cubic YbPt3 (space group Pm-3m) by GGA-PBEsol => average volume per atom 16.5 Å³/atom; vs lab value: volume 16.67 Å³/atom (diffraction)